Calculated properties

BLYP run on rhombohedral Ba2PCl [R-3m], (10-10) in-plane biaxial strain of -1.5% finished: computed E_g (direct) = 1.048 eV
RPBE run on tetragonal V2SrC2 [P4mm], spin-paired calculation finished: near-Fermi-level density of states (DOS, window half-width ≈ 0.4 eV) = 0.728 states/eV per atom
r2SCAN meta-GGA run on tetragonal AuHf2 [I4/mmm] (remark: without LO-TO splitting) finished: highest phonon wavenumber at q = 0 (without LO–TO splitting) = 169 cm⁻¹
TPSS run on hexagonal AgCo [P-6m2] finished: computed band gap = 0.00 eV
MACE-MPA-0 (machine-learned potential) run on rocksalt BiLu [Fm-3m], +1.6% [111] uniaxial strain finished: lowest ω_opt(Γ) (< 0 if imaginary) = 110.1 cm⁻¹
GGA-PBE run on AgBF4 [Cmcm], on the lattice of NaBF4 (remark: doubtful) finished: harmonic average of the effective mass of holes over crystal directions = 5.434 mₑ
GGA-PBE run on Mn2Ni2N [Cmmm], at 3 GPa finished: near-Fermi-level density of states (DOS, window half-width ≈ 0.2 eV) = 0.727 states/eV per atom, spin polarization near E_F = -26.78 %, maximum local spin moment = 2.725 Bohr magnetons
GGA-PBEsol run on Sr2TiMnO6 [P4/mmm] (remark: not the ground state) finished: ΔH_f = -2.83 eV atom⁻¹
DFT-LDA run on tetragonal RuTiBa2O6 [P4/mmm] finished: near-Fermi-level density of states (DOS, window half-width ≈ 0.2 eV) = 0.399 states/eV per atom, maximum local spin moment = 0.000 Bohr magnetons
PBE+D3(BJ) run on WMoS4 [P-6m2], +2% uniaxial strain along [11-20], other dimensions held finished: harmonic average of the effective mass of holes over crystal directions = 0.643 mₑ, strain energy E_s = 4.751 meV/atom, longitudinal stress in uniaxial tension (+) or compression (−) = 4.491 GPa
GGA-PBEsol run on tetragonal BiSbO4 [P-4m2], pressurized to 5 GPa finished: lattice parameter along the a axis = 3.631 angstrom, lattice constant c = 5.606 angstrom, volumetric mass density = 8.868 g/cm^3, mean nearest-neighbour distance = 2.184 angstrom, shortest bond length from Sb to its first coordination sphere = 2.084 angstrom, longest center-to-vertex distance in the Sb coordination polyhedron = 2.084 angstrom
r2SCAN meta-GGA run on rutile IrO2, (110) in-plane biaxial strain of +2% finished: strain along the (110) plane normal = -1.021 %
r2SCAN meta-GGA run on YSc2In3N6 [Imm2] (remark: doubtful) finished: harmonic average of the effective mass of holes over crystal directions = 0.418 mₑ
GGA-PBEsol run on tetragonal Cu7Co2Fe3 [P-4m2] finished: total magnetic moment per atom = 0.95 μ_B/atom
DFT-LDA run on Ga2PSb [R3m] finished: average volume per atom = 24.0 Å³ per atom
GGA-PBE run on orthorhombic BiCuF4 [Cmmm], pressurized to 8 GPa (remark: doubtful) finished: near-Fermi-level density of states (DOS, window half-width ≈ 0.2 eV) = 0.296 states/eV per atom
optB88-vdW run on tetragonal Pt2CoFe [P4/mmm] (remark: doubtful: it includes the strain energy of another functional's geometry) finished: relative energy vs. the Cmmm polymorph = 4.12 meV/atom
rev-vdW-DF2 run on trigonal PbSi4C3Ge2 [P3m1] finished: near-Fermi-level density of states (DOS, window half-width ≈ 0.2 eV) = 0.152 states/eV per atom
DFT-LDA run on BiSbS3 [R3m] finished: bulk modulus B_0 = 48 GPa
MACE-MPA-0 (machine-learned potential) run on tetragonal Hf2AlLiO6 [P4/mmm] finished: ΔH_f = -2.51 eV atom⁻¹
PBE+U run on EuSnGe2P3 [Pmc21] finished: maximum local spin moment = 6.740 Bohr magnetons
r2SCAN meta-GGA run on trigonal GaIn2AsSb2 [P3m1] finished: average volume per atom = 30.9 Å³ per atom
PET-OMat-S (machine-learned potential) run on orthorhombic In2NiLa [Cmmm], [001]–[100] shear strain: +0.75% finished: strain energy E_s = 0.124 meV/atom, shear stress τ = 0.205 GPa
GGA-PBE run on hexagonal ZnSe finished: Hill shear modulus = 26.67 GPa, Young's modulus (Voigt–Reuss–Hill average) = 69.20 GPa, C11 = 94.57 GPa, C12 = 42.33 GPa, C13 = 31.29 GPa; vs experiment: ZnSe (F-43m): shear modulus 29.1 GPa; ZnSe (cubic, F-43m): Young's modulus 67.2 GPa